With HSE06@PBE, we obtain for rock-salt BaS (Fm-3m) (at 1 GPa) a calculated band gap of 2.99 eV. In experiments on BaS (Fm-3m) at ambient pressure, the band gap is 3.81 eV (an indirect gap, at an unstated temperature).
With HSE06@PBE, we obtain for rock-salt strontium monoxide (-1% biaxial strain in the (001) plane) a calculated band gap of 4.98 eV. In experiments on unstrained SrO (Fm-3m), the band gap is 5.7 eV.
Calculations on LiI (Fm-3m) with GW (G0W0@PBE) yield a calculated band gap of 5.91 eV. In experiments on it, the band gap is 5.9 eV.
With PBE, we obtain for LaPb3 (Pm-3m) (at 2 GPa) a calculated band gap of 0.00 eV. In experiments on LaPb3 (Pm-3m) at ambient pressure, the band gap is 0 eV (a metal, no gap).
Calculations on BAlN2 (P-4m2) with HSE06 yield a calculated band gap of 4.40 eV.
Calculations on hexagonal zinc telluride (P63mc) with GLLB-SC yield a calculated band gap of 2.13 eV. Measurements on ZnTe (P63mc) find a band gap of 2.3 eV (nanostructure, micro-photoluminescence of single nanowires at room temperature).
Calculations on rock-salt barium monoselenide (at 2 GPa) with PBEsol yield a calculated band gap of 1.69 eV. When BaSe (Fm-3m) at ambient pressure is measured, the band gap is 3.58 eV.
Calculations on columbium carbide (P-6m2) with PBEsol+SOC yield a calculated band gap of 0.00 eV. In experiments on NbC (phase not stated), the band gap is 0 eV (a metal, no gap).
With GW (G0W0@PBE), we obtain for half-Heusler lithium zinc phosphide (-2.25% uniaxial strain along [111]) a calculated band gap of 1.68 eV. In the lab, unstrained LiZnP (F-43m) shows a band gap of 2.04 eV (optical measurement at room temperature).
Calculations on epsilon-hafnium(II) hydride with r2SCAN yield a calculated band gap of 0.00 eV.
Calculations on Sc3AlN4 (I4/mmm) (+1% biaxial strain in the (001) plane, other dimensions held) with LAK yield a calculated band gap of 1.01 eV.
With LDA, we obtain for InAl2P2Sb (P3m1) a calculated band gap of 0.00 eV.
Calculations on gamma-CuTi-type ZrAg (at 3 GPa) with RPBE yield a calculated band gap of 0.00 eV.
With LDA, we obtain for LaZn (Pm-3m) a calculated band gap of 0.00 eV. When it is measured, the band gap is 0 eV (B2, a metal, no gap).
Calculations on alpha-strontium with RPBE yield a calculated band gap of 0.00 eV. Experiment gives it a band gap of 0 eV (a metal, no gap).
With PBE0@PBE, we obtain for KLiS (P4/nmm) a calculated band gap of 4.99 eV.
Calculations on cubic zinc monosulfide with r2SCAN yield a calculated band gap of 2.79 eV. When it is measured, the band gap is 3.6 eV (sphalerite).
Calculations on plumbous fluoride (Fm-3m) with PBE0@PBE yield a calculated band gap of 6.46 eV. As measured, PbF2 (Fm-3m) has a band gap of 5.0 eV (cubic).
With HSE06@PBE, we obtain for InB3N4 (P-43m) (+1.5% biaxial strain in the (001) plane) a calculated band gap of 4.39 eV.
Calculations on TaRuN (P4/nmm) with LDA yield a calculated band gap of 0.00 eV.
With PBE+D3, we obtain for cubic boron monoarsenide (+2.4% biaxial strain in the (001) plane) a calculated band gap of 0.71 eV. When unstrained BAs (zincblende, F-43m) is measured, the band gap is 1.82 eV.
Calculations on LiIn (Pm-3m) (on the lattice of LiAg) with r2SCAN yield a calculated band gap of 0.00 eV.
With PBE0@PBE, we obtain for wurtzite ZnSe (P63mc) a calculated band gap of 3.18 eV. Experiment gives it a band gap of 2.8 eV (wurtzite, 0 K, direct).
Calculations on rock-salt strontium monosulfide with HSE06@PBE yield a calculated band gap of 3.48 eV. Measurements on it find a band gap of 4.3 eV (face-centred cubic).
With GW (G0W0@PBEsol), we obtain for zinc metasilicate (R-3c) a calculated band gap of 4.59 eV.
With GW (G0W0@PBE), we obtain for SiC (P3m1) (+2% uniaxial strain along [1-100]) a calculated band gap of 1.26 eV. As measured, unstrained SiC (phase not stated) has a band gap of 3.0 eV (indirect, at low temperature).
With optB88-vdW, we obtain for cadmium carbodiimide (R-3m) a calculated band gap of 2.27 eV.
With HSE06, we obtain for α-GeTe (R3m) (-3% biaxial strain in the (0001) plane, other dimensions held) (remark: doubtful: so small a gap may close between the k-points) a calculated band gap of 0.09 eV. In experiments on unstrained GeTe (distorted rock salt, R3m), the band gap is 0.6 eV.
Calculations on Ag4Br3Cl (Pm-3m) with HSE06@PBE yield a calculated band gap of 1.88 eV.
Calculations on zinc-blende indium monophosphide (F-43m) (+2.4% uniaxial strain along [110], other dimensions held) with PBE+D3 yield a calculated band gap of 0.46 eV. When unstrained InP (F-43m) is measured, the band gap is 1.29 eV (298 K).
With HSE06@PBE, we obtain for Y2AsPO8 (I-4m2) a calculated band gap of 6.31 eV.
Calculations on CuAu-ordered InGaP2 (P-4m2) with GW (G0W0@PBE) yield a calculated band gap of 1.63 eV. In the lab, InGaP2 (phase not stated) shows a band gap of 1.86 eV (lattice-matched to GaAs; varies with ordering).